rhombohedral ZnSnF6 [R-3, #148]; PET-MAD-S 1.6 (machine-learned potential); atomic volume: 13.2 Å³ per atom [expt.: volume 13.55 Å³/atom (diffraction)]